* CoIrHfSc (space group F-43m), -1% biaxial strain parallel to (110): MACE-MPA-0 (machine-learned potential) atomic volume 16.3 A^3/atom
* B1 yttrium nitride, uniaxial [001] strain of +1.5%: PBEsol atomic volume 14.4 A^3/atom [experiment: unstrained YN (Fm-3m): volume 14.50 Å³/atom (diffraction)]
* MoReNb4 (space group Cmmm): PBEsol atomic volume 16.5 A^3/atom
* AuPt5 (space group Cmmm): WC atomic volume 15.5 A^3/atom
* scandium(III) selenide (space group Fddd): r2SCAN atomic volume 24.3 A^3/atom
* CuAuPtSc (space group Pmmm), +1.5% biaxial strain parallel to (001): SevenNet-0 (machine-learned potential) atomic volume 16.4 A^3/atom
* Zr3Y5N8 (space group R-3m): HSE06 atomic volume 13.3 A^3/atom
* Fe15Mn (space group Pm-3m): PBEsol atomic volume 11.0 A^3/atom
* delafossite copper aluminum oxide (space group R-3m), uniaxial [1-100] strain of +2%: r2SCAN atomic volume 10.0 A^3/atom [experiment: unstrained CuAlO2 (R-3m): volume 10.04 Å³/atom (diffraction)]
* zinc-blende cadmium sulfide (space group F-43m), uniaxial [110] strain of +2%: LDA atomic volume 24.2 A^3/atom [experiment: unstrained CdS (F-43m): volume 24.81 Å³/atom (diffraction)]
* AcLi2NaP2 (space group P-3m1), uniaxial [0001] strain of -1.6%: r2SCAN atomic volume 20.0 A^3/atom
* Co2Ni5SiGe3 (space group P3m1): MACE-MPA-0 (machine-learned potential) atomic volume 12.3 A^3/atom
* perovskite AlTi3N: r2SCAN-L atomic volume 13.9 A^3/atom
* MnP-type palladium monogermanide: PBEsol atomic volume 15.8 A^3/atom [experiment: volume 15.75 Å³/atom (diffraction)]
* ordered GaTe0.25Se0.75 (space group Cm): SevenNet-0+D3(BJ) (machine-learned potential) atomic volume 26.0 A^3/atom
* In4LuLa3 (space group P4/mmm): r2SCAN atomic volume 29.3 A^3/atom
* ZrScP4 (space group P6/mmm): PET-OMAD-S (machine-learned potential) atomic volume 16.0 A^3/atom
* Ga2Ir3Fe (space group P4/mmm): PBEsol atomic volume 13.5 A^3/atom
* CsScMnBr6 (space group P312): HSE06 atomic volume 38.5 A^3/atom
* α-arsenic telluride: r2SCAN+D3(BJ) atomic volume 29.0 A^3/atom [experiment: volume 28.47 Å³/atom (diffraction)]
* Cd3Sn2S2Se3 (space group R3m): PBEsol atomic volume 22.8 A^3/atom
* alpha-tungsten, uniaxial [111] strain of -2.25%: EAM (force field) atomic volume 15.3 A^3/atom [experiment: unstrained W (Im-3m): volume 15.85 Å³/atom (diffraction)]
* PtHf2Ge (space group P2_1/m), +1.5% biaxial strain parallel to (001): PET-OMat-S (machine-learned potential) atomic volume 19.3 A^3/atom
* cubic TaPb2ScO6, at a pressure of 3 GPa: PBEsol atomic volume 13.1 A^3/atom
* Sn2Pb3Se5 (space group I4/mmm): vdW-DF2 atomic volume 32.2 A^3/atom
* Hf4AgIn3 (space group I4/mmm): r2SCAN atomic volume 20.7 A^3/atom
* Ir2Pt3 (space group R-3m): PBEsol atomic volume 14.6 A^3/atom
* Au3PdSr4 (space group Pmm2): MACE-MPA-0 (machine-learned potential) atomic volume 29.8 A^3/atom
* ordered PbSe0.5Te0.5 (space group Pmn2_1): vdW-DF3-opt1 atomic volume 31.5 A^3/atom
* CrP2Se6 (space group R3), +3% biaxial strain parallel to (0001): rev-vdW-DF2 atomic volume 25.2 A^3/atom
* TiPtCo2Si2 (space group P-4m2): PBEsol atomic volume 14.1 A^3/atom
* Ge10SiC (space group Cm), at 2 GPa: PBEsol atomic volume 20.0 A^3/atom